Simulation summary

Task: estimate the MACE-MPA-0 (machine-learned potential) result for Ti<sub>3</sub>VC<sub>3</sub> [Cmcm] (remark: without LO-TO splitting).
Answer: maximum zone-center phonon frequency (no LO-TO splitting) 700 1/cm

Task: estimate the GFN1-xTB (tight binding) result for GeSi<sub>5</sub> [P-3m1] (-1% [0001] uniaxial strain) (remark: without LO-TO splitting).
Answer: maximum zone-center phonon frequency (no LO-TO splitting) 447 1/cm

Q: What does GGA-PBEsol give for Ti<sub>5</sub>NbCu<sub>6</sub> [Immm] (remark: without LO-TO splitting)?
A: The maximum zone-center phonon frequency (no LO-TO splitting) is 303 1/cm.

Q: What does MACE-MPA-0 (machine-learned potential) give for Sr<sub>3</sub>Sc<sub>2</sub>O<sub>7</sub> [I4/mmm] (remark: without LO-TO splitting)?
A: The maximum zone-center phonon frequency (no LO-TO splitting) is 539 1/cm.

Q: What does SevenNet-l3i5+D3(BJ) (machine-learned potential) give for C<sub>6</sub>Cl<sub>4</sub>O<sub>2</sub> [P2<sub>1</sub>/c] (remark: without LO-TO splitting)?
A: The maximum zone-center phonon frequency (no LO-TO splitting) is 1721 1/cm.
In the lab, it shows a highest zone-centre phonon of 1690 cm⁻¹ (powder, FTIR absorption).

Task: estimate the CAM-B3LYP+SOC result for SrPbCr<sub>2</sub>O<sub>8</sub> [I-4m2] (remark: without LO-TO splitting).
Answer: maximum zone-center phonon frequency (no LO-TO splitting) 965 1/cm

Task: estimate the MACE-MPA-0 (machine-learned potential) result for Nb<sub>2</sub>TiTa<sub>5</sub> [Imm2] (remark: without LO-TO splitting).
Answer: maximum zone-center phonon frequency (no LO-TO splitting) 195 1/cm

Task: estimate the PET-MAD-S 1.6 (machine-learned potential) result for BaPAs [P2<sub>1</sub>/m] (remark: without LO-TO splitting).
Answer: maximum zone-center phonon frequency (no LO-TO splitting) 375 1/cm